Compound; Symmetry; Case; Theory; Remark; Volume per atom [Å³ per atom]; lab value
ordered Ta0.5Nb0.5P; No. 51; -; GGA-PBE; -; 16.2; -
C1 Ge1 Si2; No. 115; +1.6% uniaxial strain along [110]; GFN1-xTB (tight binding); -; 16.4; -
ordered Si0.5Ge0.2Sn0.3; No. 160; at 1.5 GPa; GFN1-xTB (tight binding); -; 24.9; -
Al5 Cu3 Pt2; No. 123; +1.5% biaxial strain in the (001) plane; EAM (force field); doubtful: it relaxed to a cell whose proportions differ from the given one's by over 8%; 15.2; -
rhombohedral GeTe; -; +0.75% biaxial strain in the (0001) plane; DFT-LDA; -; 25.5; unstrained GeTe (Fm-3m): volume 26.81 Å³/atom (diffraction)
Ga1 In1 O3; No. 167; -; SevenNet-l3i5 (machine-learned potential); -; 11.2; Ga1 In1 O3 (P63/mmc): volume 11.42 Å³/atom (diffraction)
ordered Ga0.5Al0.5; No. 166; -; GGA-PBE; -; 17.6; -
LiNbO3; C2/m; +1% biaxial strain in the (001) plane; GGA-PBE; -; 13.0; unstrained LiNbO3 (R3c): volume 10.62 Å³/atom (293 K, diffraction)
Hf1 S8 Ti1 Zr2; No. 21; -; GFN1-xTB (tight binding); -; 23.2; -
CsCl-type NiMn; -; -; GGA-PBE; -; 12.4; volume 13.23 Å³/atom (diffraction)
SrCaPt3O8; R3m; -0.8% uniaxial strain along [11-20]; PET-OMAD-S (machine-learned potential); -; 13.5; -
Cu5 Mo1; No. 167; +1.5% biaxial strain in the (0001) plane; EAM (force field); -; 13.1; -
Mg1 Mn1 Se2; No. 115; at 1.5 GPa; GGA-PBE; -; 25.0; -
Cu1 In1; No. 123; -; PW91; -; 18.0; -
delafossite PtCoO2; -; -; GGA-PBE; -; 10.6; -
Ruddlesden-Popper Sr2ZrO4; I4/mmm; -1.5% biaxial strain in the (001) plane; GGA-PBEsol; -; 14.9; -
C1 Nb2 P1; No. 26; at 4.5 GPa; GGA-PBEsol; -; 13.5; -
ordered Hf0.25Zr0.75O2; No. 65; -; GGA-PBE; -; 13.0; -
Fe1 O6 Pb2 Ti1; No. 123; -; GGA-PBEsol; -; 11.6; -
B2 Cd1 Co1; No. 38; at 5 GPa; PET-MAD-S 1.6 (machine-learned potential); -; 10.4; -
B6 N5 P1; No. 8; -; r²SCAN; -; 6.8; -
RuFeTe2Se2; P2/m; +0.5% biaxial strain in the (100) plane; GGA-PBE; doubtful; 20.3; -
Al1 Au1; No. 227; -; DFT-LDA; -; 16.5; -
Fe2 Ni3 Pt3; No. 47; -; DFT-LDA; -; 12.3; -